First-principles data

With HSE06, we obtain for a neutral O interstitial in CdRhF6 [R-3] (32-atom cell) a calculated HOMO-LUMO energy gap ΔE_HL of 2.204 eV, a M_tot per cell of 4 μB and a largest local magnetic moment (spin contribution) of 0.688 μB. With PBEsol, we obtain for the point defect Zn_Co in hexagonal Co3N (1/18 substitution) a unit-cell parameter a of 4.487 Å, a lattice constant c of 4.277 Å, an avg. dopant–NN distance (2 neighbors) of 2.142 Å and a ΔV/V (per-atom volumes) of 1.396 %. Calculations on the neutral point defect Cd_K (8-fold site) in K4CdCl6 [R-3c] (44-atom host supercell) with r²SCAN yield a mean outward relaxation of the nearest neighbours around the defect of -0.017 Å and a largest atomic shift in the host crystal of 0.108 Å. Calculations on Ca4Mg4Si3Ge [I4mm] with PBEsol yield a ΔE_mix vs. P4/nmm CaMgGe and P4/nmm CaMgSi of 0.022 meV/atom. Calculations on the point defect Cu_Ru in CsCl-type RuSi [Pm-3m] (1/16 substitution) with BEEF-vdW yield a density of states within about 0.4 eV of the Fermi energy of 0.227 states/eV per atom. Calculations on the neutral point defect v_Cu in Ca3Ni6Cu2Al [C2/m] (36-atom supercell, elemental reference states) with LDA (remark: doubtful: it includes the strain energy of another functional's geometry) yield a defect formation enthalpy ΔH_f of 1.4 eV. Calculations on the In5Sn (10-10) surface [R32] (9.9-Å-thick slab) with BEEF-vdW (remark: doubtful: it includes the strain energy of another functional's geometry) yield an E_surf of 0.3 J/m². Experiment gives LaGaO3 (R-3c) a = 5.543, c = 13.437 Å (trigonal). With HSE06, we obtain for rhombohedral perovskite LaGaO3 a unit-cell parameter a of 5.526 Å and a lattice constant c of 13.32 Å. Calculations on the SrMg2Cu2Sn2 (10-11) surface [R-3m] (11.5-Å-thick slab) with PBEsol yield a density of states within about 0.2 eV of the Fermi energy of 0.344 states/eV per atom. Experimentally, SrS (Fm-3m) has an electronic permittivity of 4.36 (rock-salt) and a refractive index of 2.107 (at 589 nm, tabulated sodium D-line value). Calculations on rock-salt SrS [Fm-3m] with PBEsol yield a ⟨ε_∞⟩ of 4.869, a mean long-wavelength refractive index of 2.207 and an optical anisotropy Δn (n_e − n_o) of 0.000. With r²SCAN, we obtain for the TaRh (001) surface [P2/m] (18.1-Å-thick slab) a vacuum work function of 4.5 eV. With HSE06, we obtain for the LiAuS2 (010) surface [C2/m] (12.4-Å-thick slab) a calculated bandgap of 1.1 eV. With HSE12s, we obtain for the Mg6Pd2Cu (11-20) surface [P-3m1] (6.9-Å-thick slab) a vacuum work function of 3.9 eV. Calculations on CaCu4In [F-43m] with r²SCAN yield a density of states within about 0.4 eV of the Fermi energy of 0.415 states/eV per atom. With PBEsol, we obtain for the Zr2CoSi2 (010) surface [C2/m] (3.8-Å-thick slab) an E_surf of 2.5 J/m². Calculations on the neutral point defect v_S (6-fold site) in Sb2STe2 [Cm] (30-atom host supercell) with rev-vdW-DF2 yield a mean outward relaxation of the nearest neighbours around the defect of -0.095 Å and a largest atomic shift in the host crystal of 0.358 Å. With HSE06, we obtain for the Zr2TaRh (110) surface [P4/mmm] (9.3-Å-thick slab) a vacuum work function of 4.1 eV. With HISS, we obtain for Pd4Ag [Immm] a density of states within about 0.2 eV of the Fermi energy of 0.921 states/eV per atom. With PET-OMat-S (machine-learned potential), we obtain for BaAlSnH [P3m1] an elastic tensor component C44 of 32.54 GPa, a Voigt-Reuss-Hill Poisson ratio ν_VRH of 0.188, a longitudinal wave velocity of the polycrystalline aggregate of 4.071 km s⁻¹, a polycrystalline transverse sound velocity of 2.524 km s⁻¹ and a Debye temperature from elastic wave velocities of 284.5 K. With r²SCAN, we obtain for the (100) surface of Ti2RuNiGe2 [Pmn21] (7.6 Å film) a density of states within about 0.2 eV of the Fermi energy of 0.741 states/eV per atom. With WC, we obtain for the Rb3AuI2 (100) surface [I4/mmm] (5.1-Å-thick slab) (remark: doubtful: it includes the strain energy of another functional's geometry) an E_surf of 0.2 J/m². With PET-OMat-S (machine-learned potential), we obtain for Cd8SeTe7 [R3m] a K_0 of 35 GPa. With HSE06, we obtain for the neutral point defect Ni_Al (site 4 of 4) in Rh2Ni5Al7 [P2/m] (28-atom host supercell) a density of states within about 0.4 eV of the Fermi energy of 0.333 states/eV per atom. With v2-sregTM, we obtain for Al2B2Sb3As [Cm] a calculated bandgap of 0.0 eV. With r²SCAN, we obtain for Nb4Mo3Ir [Pmmm] a unit-cell parameter a of 3.222 Å, a unit cell dimension b of 4.546 Å, a lattice constant c of 9.041 Å, a mass density of 10.68 g/cc, a mean distance to the closest neighbouring atom of 2.758 Å and a mean interatomic distance between iridium and its 8 nearest neighbouring atoms of 2.788 Å. With AM05, we obtain for ZrNbGe2Sb2 [P4mm] a density of states within about 0.4 eV of the Fermi energy of 0.318 states/eV per atom. With HSE06, we obtain for the neutral point defect v_Mo in Ti2MoSi2 [P4/mbm] (40-atom host supercell) a density of states within about 0.4 eV of the Fermi energy of 0.345 states/eV per atom. With HSE06+D3(BJ), we obtain for a two-dimensional (2D) nanosheet of NbTi2SnS8 [C2] (3-layer stack) a density of states within about 0.2 eV of the Fermi energy of 0.260 states/eV per atom. Calculations on Ti3Ir2CuGaAl2 [Amm2] with MS-PBEl yield a density of states within about 0.4 eV of the Fermi energy of 0.487 states/eV per atom. Calculations on Ti3TaMo8 [Immm] with EAM (force field) yield a mean atomic volume of 16 A^3/atom. Calculations on the CaIn2 (11-20) surface [P6_3/mmc] (7.3-Å-thick slab) with PBEsol (remark: doubtful: the cells may differ in a second way, such as a distortion that only some of them made, so their differences needn't come from the stated change) yield a vacuum work function of 3.8 eV. In the lab, undoped Sr3Ti2O7 (I4/mmm) shows a band gap of 3.14 eV (powder, UV-visible diffuse reflectance). Calculations on the point defect Pb_Sr (12-fold site) in Ruddlesden–Popper Sr3Ti2O7 (1/12 substitution) with DD-r²SCANH yield a calculated maximum gap around the Fermi energy of 4.087 eV and a calculated HOMO-LUMO energy gap ΔE_HL of 4.087 eV.